First-principles data

crystal & space group & system & method & result & experiment \\
\hline
Y2Be2SiO7 & P-421m & - & G0W0 from r2SCAN & theoretical difference between the direct and fundamental G0W0 band gaps without excitonic effects 0.03 eV & - \\
Ti₂TcGa & P4/mmm, no. 123 & - & DFT-r2SCAN & crystal density 7.17 g/cc; ΔE vs. competing phases 37 meV per atom; E_coh 5.20 eV/atom; DOS at E_F 0.27 per eV per atom & - \\
gallium(II) sulfide & R3m, no. 160 & - & DFT-r2SCAN & heat of formation -0.78 eV/atom & GaS (P63/mmc): formation enthalpy = -50 kcal/mol, or -1.08 eV/atom (298 K) \\
alpha-Fe2O3 & R-3c & - & r2SCAN+U & V/N 10.1 Å³/atom & volume = 10.04 Å³/atom (diffraction) \\
KFe₃SiO₇ & P3, no. 143 & - & r2SCAN+U & net magnetization 0.42 μB per atom & - \\
LuYTaVO8 & C2 & - & DFT-r2SCAN & net magnetization 0.00 μB per atom & - \\
Nb₃Cu₂As₄ & P-3m1, no. 164 & - & DFT-r2SCAN & V/N 17.0 Å³/atom & - \\
lithium perchlorate & Pnma, no. 62 & - & DFT-r2SCAN & heat of formation -0.65 eV/atom & formation enthalpy = -381 kJ/mol (298.15 K, evaluated thermochemical table) \\
ZrCoAs & Pnma, no. 62 & - & DFT-r2SCAN & crystal density 8.29 g/cc; ΔE vs. competing phases 35 meV per atom; E_coh 5.28 eV/atom; DOS at E_F 0.16 per eV per atom & - \\
NbCo₂B & P2₁/c, no. 14 & - & DFT-r2SCAN & theoretical bandgap 0.00 eV & - \\
olivine-type LiHoSiO₄ & - & - & r2SCAN+rVV10 & B_0 95 GPa & - \\
NaBaH₃ & I4/mcm, no. 140 & gap: HSE06, wavelength: 589, thickness: 500 & an independent-particle absorption spectrum (r2SCAN, shifted to HSE06's gap) & theoretical energy of the absorption threshold above the fundamental gap 0.50 eV; n(589 nm) 2.02; birefringence value (Δn) at λ = 589 nm 0.047 & - \\
RbCoNiH6 & Imma & - & DFT-r2SCAN & maximum on-site magnetic moment 0.74 Bohr magnetons; magnetisation μ_0M 0.00 T; absolute spin polarisation at the Fermi level 0.0 %; magnetic energy difference ΔE = E_other − E_FM (lowest-energy other order) -41 meV per magnetic atom & - \\
LiAg2F4 & I4/mcm & - & DFT-r2SCAN & crystal density 5.14 g/cc; ΔE vs. competing phases 63 meV per atom; E_coh 3.30 eV/atom & - \\
Mn3OsO6 & P1 & - & r2SCAN+U & crystal density 6.78 g/cc & - \\
Cs₂Al₂SiAs₄ & P4₂/mcm, no. 132 & - & r2SCAN+rVV10 & V/N 28.3 Å³/atom & - \\
GdZnSi & I4₁md, no. 109 & - & DFT-r2SCAN & crystal density 6.93 g/cc; ΔE vs. competing phases 13 meV per atom; E_coh 4.06 eV/atom; DOS at E_F 0.35 per eV per atom & - \\
gamma-magnesium orthogermanate & - & - & DFT-r2SCAN & crystal density 4.39 g/cc; ΔE vs. competing phases -18 meV per atom; E_coh 5.23 eV/atom & density = 4.389 g/cm³ (spinel, single crystal, 298 K) \\
GdPd & Pm-3m, no. 221 & - & DFT-r2SCAN & crystal density 9.98 g/cc; ΔE vs. competing phases 49 meV per atom; E_coh 4.86 eV/atom; DOS at E_F 0.63 per eV per atom & - \\
Rb₄Ti₄Si₃O₁₆ & P-43m, no. 215 & - & DFT-r2SCAN & net magnetization 0.00 μB per atom & - \\
NiCoAl₂S₄ & I-4, no. 82 & - & DFT-r2SCAN & V/N 17.8 Å³/atom & - \\
SrCaSi & Pnma, no. 62 & - & LAK & V/N 33.9 Å³/atom & volume = 30.63 Å³/atom (diffraction) \\
Ni₆CoO₈ & Immm, no. 71 & - & DFT-r2SCAN & heat of formation -1.15 eV/atom & - \\
La₂PdPtGe₆ & P4mm, no. 99 & - & DFT-r2SCAN & crystal density 8.30 g/cc; ΔE vs. competing phases 6 meV per atom; E_coh 4.84 eV/atom; DOS at E_F 0.23 per eV per atom & - \\